Computed values

B3LYP run on Mn2Al3Si3O11(OH)3 (space group P21/m) finished: calculated bandgap = 5.42 eV
G₀W₀@r²SCAN run on Cs3Bi2Br9 perovskite, on the r2SCAN+rVV10 structure finished: calculated bandgap = 4.13 eV [experiment: optical gap = 2.46 eV (layered vacancy-ordered perovskite, powder, UV-vis reflectance)]
LAK run on α-Ag3VO4 finished: calculated bandgap = 1.41 eV
DFT-HSE06 run on CuFeS2 (space group I-42d) finished: calculated bandgap = 1.61 eV [experiment: band gap = 0.53 eV (chalcopyrite, 298 K)]
rVV10 run on Mg7Si4O14(OH)2 (space group C2) finished: calculated bandgap = 4.21 eV
HSE06+D3 run on B20 OsSi finished: calculated bandgap = 1.13 eV [experiment: band gap = 0.34 eV (cubic FeSi type, 300 K)]
G₀W₀@HSE06 run on HgCl2 (space group Pnma), on the r2SCAN+rVV10 structure finished: calculated bandgap = 5.52 eV [experiment: band gap = 4.4 eV]
HISS run on cubic Cs2SnBr6, on the r2SCAN+rVV10 structure finished: calculated bandgap = 2.81 eV
QSGW with the vertex run on Li2MoO3(TeO3) (space group P21/c), on the r2SCAN structure finished: calculated bandgap = 5.77 eV
HSEsol run on CsTa3O6(SeO3)2 (space group P-3m1) finished: calculated bandgap = 4.18 eV
PBE0 run on Cd2Re2O7 (space group Fd-3m) finished: calculated bandgap = 0.00 eV [experiment: band gap = 0 eV (pyrochlore, a metal, no gap)]
optB88-vdW run on MgBr2 (space group P-3m1) finished: calculated bandgap = 4.16 eV [experiment: band gap = 8.2 eV]
DFT-PBEsol run on monoclinic Ga2O3 finished: calculated bandgap = 2.18 eV [experiment: band gap = 4.8 eV]
G₀W₀@r²SCAN, plus r²SCAN's shift by spin-orbit coupling run on Hg7InS6Cl5 (space group P-1), on the r2SCAN+rVV10 structure finished: calculated bandgap = 2.81 eV [experiment: Hg7InS6Cl5 (triclinic): band gap = 2.54 eV]
evGW0 run on defect chalcopyrite ZnGa2Se4, on the r2SCAN structure finished: calculated bandgap = 3.04 eV [experiment: band gap = 2.2 eV (defect chalcopyrite, 298 K, approximate)]
G₀W₀@r²SCAN run on orthorhombic SiP, on the r2SCAN+rVV10 structure finished: calculated bandgap = 2.09 eV [experiment: band gap = 1.71 eV]
B3LYP run on chalcopyrite AgGaS2 (space group I-42d) finished: calculated bandgap = 2.33 eV [experiment: band gap = 2.7 eV (77 K, photoluminescence excitation)]
CAM-B3LYP run on Na2ZnGe2S6 (space group Cc), on the r2SCAN structure finished: calculated bandgap = 6.27 eV [experiment: band gap = 3.25 eV]
LC-ωPBE run on rhombohedral CsGeI3, on the r2SCAN+rVV10 structure finished: calculated bandgap = 4.85 eV [experiment: band gap = 1.74 eV (300 K, band-edge photoluminescence peak)]
DFT-HSE06 run on chalcopyrite CdSiP2 finished: calculated bandgap = 2.03 eV [experiment: band gap = 2.21 eV (chalcopyrite)]
r²SCAN+rVV10 run on GdB6 (space group Pm-3m) finished: calculated bandgap = 0.00 eV
DFT-HSE06 run on zinc-blende BeS (space group F-43m) finished: calculated bandgap = 4.07 eV [experiment: band gap = 5.5 eV]
DFT-PBEsol run on tetragonal BiOBr (space group P4/nmm) finished: calculated bandgap = 2.13 eV [experiment: band gap = 2.79 eV (tetragonal layered BiOBr, powder, UV-visible diffuse reflectance)]
optB86b-vdW run on Zn3In2S6 (space group P3m1) finished: calculated bandgap = 0.00 eV [experiment: optical gap = 2.74 eV (extrapolated as for an indirect gap, at room temperature, by diffuse reflectance, on a powder)]
HSEsol run on La3LuSe6 (space group Pnnm) finished: calculated bandgap = 0.87 eV [experiment: band gap = 1.26 eV (powder, diffuse reflectance)]
HSEsol run on red bronze KMo3O9 finished: calculated bandgap = 1.15 eV
HSEsol run on CuSO4·5H2O (space group P-1) finished: calculated bandgap = 4.52 eV
an optimally tuned hybrid run on pyrope (Mg3Al2Si3O12), on the r2SCAN structure finished: calculated bandgap = 8.87 eV [experiment: band gap = 8.7 eV (pyrope, 300 K, normal-incidence specular reflectance)]
B3LYP run on SnGeS3 (space group P21/c), on the r2SCAN+rVV10 structure (remark: it relaxed far from the starting structure) finished: calculated bandgap = 2.56 eV [experiment: band gap = 2.23 eV]
B3LYP run on half-Heusler TiPtSn (space group F-43m) finished: calculated bandgap = 1.77 eV
HSE06+D3 run on cubic Sc2O3 (space group Ia-3) finished: calculated bandgap = 5.75 eV [experiment: band gap = 6.0 eV (approximate)]
optB88-vdW run on titanite-type CaSi2O5 (space group C2/c) finished: calculated bandgap = 5.02 eV